DFT results

HSE predicts that hexagonal InGaO3 has a cell parameter a of 3.317 Å and a unit-cell parameter c of 12.045 Å. Measurements on it find a = 3.31, c = 12.039 Å (diffraction). HSEsol gives monticellite (CaMgSiO4) (Pnma) a calculated band-gap energy of 6.52 eV. HSE06+D3 predicts that rhombohedral perovskite CsGeBr3 has a calculated band-gap energy of 1.40 eV. vdW-DF3-opt2 predicts that akimotoite (MgSiO3) (R-3) has a rigidity modulus μ of the isotropic aggregate of 125 GPa, an isotropic modulus of elasticity E of 310 GPa, a Poisson coefficient ν in the isotropic approximation of 0.240, an elastic stiffness coefficient c11 of 433 GPa, an elastic stiffness coefficient c12 of 143 GPa and an elastic stiffness coefficient c13 of 77.4 GPa. Experiment gives MgSiO3 (R-3) a shear modulus of 132 GPa (single crystal, Brillouin spectroscopy at room conditions), a Poisson's ratio of 0.24 (akimotoite), a C11 of 472 GPa (ilmenite, single crystal), a C12 of 168 GPa (ilmenite structure, 298 K) and a C13 of 70 GPa (ilmenite, single crystal). Experiment gives MgSiO3 (phase not stated) a Young's modulus of 90 GPa (ceramic). RPBE predicts that orthorhombic TlTaS3 (Pnma) (remark: it relaxed far from the starting structure) has a calculated band-gap energy of 0.88 eV. When TlTaS3 (Pnma) is measured, the optical gap is 0.78 eV (at an unstated temperature). DFT-LDA gives orthorhombic Bi2ZnB2O7 (Pba2) a volume of 11.7 Å^3/atom. In the lab, Bi2ZnB2O7 (Pba2) shows a volume of 12.13 Å³/atom (293 K, diffraction). HSEsol predicts that rocksalt TbN has a rigidity modulus μ of the isotropic aggregate of 136 GPa, an isotropic modulus of elasticity E of 326 GPa, a Poisson coefficient ν in the isotropic approximation of 0.199, an elastic stiffness coefficient c11 of 372 GPa, an elastic stiffness coefficient c12 of 85.1 GPa and an elastic stiffness coefficient c13 of 85.1 GPa. r²SCAN predicts that rutile ZnF2 (P4_2/mnm) has a formation energy of -2.59 eV/atom. Experimentally, it has a formation enthalpy of -764.4 kJ/mol, or -2.641 eV/atom (298 K, fluorine bomb calorimetry).